Crystal, Space group, Case, Functional, Result, experiment
Sr2Ca2AsBiO, "I4mm, No. 107", -, HSE06, lowest photon energy hν with α ≥ 10 μm⁻¹ 2.628 eV; reflectivity R(λ = 589 nm) 26.93 %; index of refraction at 589 nm 3.139; extinction coefficient at 589 nm 0.228; index of refraction at 193 nm 1.439; extinction coefficient at 193 nm 1.942, -
scandium trichloride, "Pmmn, No. 59", -, DSH, lowest photon energy hν with α ≥ 10 μm⁻¹ 6.785 eV; reflectivity R(λ = 589 nm) 7.653 %; index of refraction at 589 nm 1.765; extinction coefficient at 589 nm 0.000; index of refraction at 193 nm 2.156; extinction coefficient at 193 nm 0.001, -
Y2Ga4ScAlN8, "Amm2, No. 38", uniaxial strain ∥ [001]: -1%, HSE06, lowest photon energy hν with α ≥ 10 μm⁻¹ 4.242 eV; reflectivity R(λ = 589 nm) 16.66 %; index of refraction at 589 nm 2.379; extinction coefficient at 589 nm 0.000; index of refraction at 193 nm 2.731; extinction coefficient at 193 nm 1.548, -
Ca5Bi2O2, "P4/mmm, No. 123", "(001) biaxial strain, ε = +1.2%", PBEsol, lowest photon energy hν with α ≥ 10 μm⁻¹ 1.503 eV; reflectivity R(λ = 589 nm) 33.35 %; index of refraction at 589 nm 3.358; extinction coefficient at 589 nm 1.077; index of refraction at 193 nm 1.000; extinction coefficient at 193 nm 1.654, -
Na2TaVS4, "P-62m, No. 189", -, HSE06, lowest photon energy hν with α ≥ 10 μm⁻¹ 1.868 eV; reflectivity R(λ = 589 nm) 38.29 %; index of refraction at 589 nm 3.944; index of refraction at 193 nm 2.294; extinction coefficient at 193 nm 1.698, -
Ga2Se3, Pnma, on the lattice of Sb2Se3, mBEEF, lowest photon energy hν with α ≥ 10 μm⁻¹ 2.324 eV; reflectivity R(λ = 589 nm) 26.86 %; index of refraction at 589 nm 3.115; extinction coefficient at 589 nm 0.321, unstrained Ga2Se3 (F-43m): refractive index = 2.7 (Wemple-DiDomenico fit to the index from reflectance below the gap)
NaLi2MoO4, "I-4, No. 82", -, PBEsol, lowest photon energy hν with α ≥ 10 μm⁻¹ 4.470 eV; reflectivity R(λ = 589 nm) 10.01 %; index of refraction at 589 nm 1.923; extinction coefficient at 589 nm 0.059; index of refraction at 193 nm 2.296; extinction coefficient at 193 nm 0.761, -
Mg2Ti2Ir2InAl, P-4m2, -1% biaxial strain in the (001) plane, HSEsol, lowest photon energy hν with α ≥ 10 μm⁻¹ 1.857 eV; reflectivity R(λ = 589 nm) 53.37 %; index of refraction at 589 nm 6.065; extinction coefficient at 589 nm 1.452; index of refraction at 193 nm 1.706; extinction coefficient at 193 nm 2.767, -
tetragonal perovskite strontium tin oxide, -, under 3 GPa, r2SCAN, lowest photon energy hν with α ≥ 10 μm⁻¹ 4.333 eV; reflectivity R(λ = 589 nm) 11.11 %; index of refraction at 589 nm 2.000; extinction coefficient at 589 nm 0.000; index of refraction at 193 nm 2.294; extinction coefficient at 193 nm 0.301, -
CuScS2, P-4m2, on the lattice of CuInS2, PBEsol, lowest photon energy hν with α ≥ 10 μm⁻¹ 1.999 eV; reflectivity R(λ = 589 nm) 41.13 %; index of refraction at 589 nm 4.408; extinction coefficient at 589 nm 0.839; index of refraction at 193 nm 1.844; extinction coefficient at 193 nm 1.529, -
Rb2AgYF6, Fm-3m, -, HSE06, lowest photon energy hν with α ≥ 10 μm⁻¹ 8.272 eV; reflectivity R(λ = 589 nm) 3.162 %; index of refraction at 589 nm 1.433; extinction coefficient at 589 nm 0.000; index of refraction at 193 nm 1.530; extinction coefficient at 193 nm 0.021, -
Pb3MoO6, "C2/m, No. 12", "(001) biaxial strain, ε = -2%", HSE12s, lowest photon energy hν with α ≥ 10 μm⁻¹ 3.152 eV; reflectivity R(λ = 589 nm) 22.67 %; index of refraction at 589 nm 2.818; extinction coefficient at 589 nm 0.000; index of refraction at 193 nm 2.067; extinction coefficient at 193 nm 1.476, -
akimotoite (magnesium metasilicate), "R-3, No. 148", "(11-20) biaxial strain, ε = -3%", HSE06, lowest photon energy hν with α ≥ 10 μm⁻¹ 9.447 eV; reflectivity R(λ = 589 nm) 6.103 %; index of refraction at 589 nm 1.656; extinction coefficient at 589 nm 0.000; index of refraction at 193 nm 1.759; extinction coefficient at 193 nm 0.000, "unstrained MgSiO3 (clinoenstatite, P21/c): refractive index = 1.654 (at 589 nm)"
CuCd2GaS4, "Pmn2_1, No. 31", -, PBEsol, lowest photon energy hν with α ≥ 10 μm⁻¹ 2.349 eV; reflectivity R(λ = 589 nm) 25.69 %; index of refraction at 589 nm 3.023; index of refraction at 193 nm 2.275; extinction coefficient at 193 nm 1.823, -
Cs2MgCoAg2S4, "C222, No. 21", -, HSE06, lowest photon energy hν with α ≥ 10 μm⁻¹ 3.908 eV; reflectivity R(λ = 589 nm) 13.17 %; index of refraction at 589 nm 2.139; extinction coefficient at 589 nm 0.000; index of refraction at 193 nm 2.039; extinction coefficient at 193 nm 1.370, -
AlGeP, "P3m1, No. 156", -, OFR2, lowest photon energy hν with α ≥ 10 μm⁻¹ 2.328 eV; reflectivity R(λ = 589 nm) 35.99 %; index of refraction at 589 nm 3.990; extinction coefficient at 589 nm 0.184; index of refraction at 193 nm 1.151; extinction coefficient at 193 nm 2.656, -
mercuric cyanamide, "P2_1/c, No. 14", "(001) biaxial strain, ε = -1.5%", r²SCAN+rVV10, lowest photon energy hν with α ≥ 10 μm⁻¹ 3.231 eV; reflectivity R(λ = 589 nm) 16.88 %; index of refraction at 589 nm 2.394; extinction coefficient at 589 nm 0.000; index of refraction at 193 nm 2.116; extinction coefficient at 193 nm 1.207, -
stannite-type CZSiS, -, "under biaxial strain of +1.6% in the (110) plane, other dimensions fixed", PBEsol, lowest photon energy hν with α ≥ 10 μm⁻¹ 2.465 eV; reflectivity R(λ = 589 nm) 28.10 %; index of refraction at 589 nm 3.236; extinction coefficient at 589 nm 0.243; index of refraction at 193 nm 2.521; extinction coefficient at 193 nm 1.949, -
Th4N2Sb2SO, "C222, No. 21", -, HSE06, lowest photon energy hν with α ≥ 10 μm⁻¹ 1.382 eV; reflectivity R(λ = 589 nm) 34.32 %; index of refraction at 589 nm 3.658; extinction coefficient at 589 nm 0.762; index of refraction at 193 nm 1.681; extinction coefficient at 193 nm 1.892, -
elemental nitrogen, "Immm, No. 71", -, r²SCANh, lowest photon energy hν with α ≥ 10 μm⁻¹ 9.785 eV; reflectivity R(λ = 589 nm) 2.583 %; index of refraction at 589 nm 1.383; extinction coefficient at 589 nm 0.000; index of refraction at 193 nm 1.474; extinction coefficient at 193 nm 0.000, N2 (solid): refractive index = 1.22 (4 K)
α-quartz silicon(IV) oxide, -, "[11-20], [0001] shear strain component = +3.6%", HLE17, lowest photon energy hν with α ≥ 10 μm⁻¹ 8.916 eV; reflectivity R(λ = 589 nm) 3.632 %; index of refraction at 589 nm 1.471; extinction coefficient at 589 nm 0.000; index of refraction at 193 nm 1.573; extinction coefficient at 193 nm 0.000, "unstrained SiO2 (quartz, P3121): refractive index = 1.54 (rounded)"
CuPN2, "I-42d, No. 122", uniaxial strain ∥ [001]: -2.4%, PBEsol, lowest photon energy hν with α ≥ 10 μm⁻¹ 3.087 eV; reflectivity R(λ = 589 nm) 23.01 %; index of refraction at 589 nm 2.844; extinction coefficient at 589 nm 0.024; index of refraction at 193 nm 2.261; extinction coefficient at 193 nm 0.862, -
double perovskite Sr2AlTaO6, Fm-3m, -, HSE06, lowest photon energy hν with α ≥ 10 μm⁻¹ 5.500 eV; reflectivity R(λ = 589 nm) 11.63 %; index of refraction at 589 nm 2.035; extinction coefficient at 589 nm 0.000; index of refraction at 193 nm 2.355; extinction coefficient at 193 nm 1.664, -
Ca3Sn2GeF18, "R32, No. 155", lattice parameters set to Sr3Sn2GeF18 values, PBEsol, lowest photon energy hν with α ≥ 10 μm⁻¹ 6.231 eV; reflectivity R(λ = 589 nm) 3.388 %; index of refraction at 589 nm 1.451; extinction coefficient at 589 nm 0.000; index of refraction at 193 nm 1.698; extinction coefficient at 193 nm 0.241, -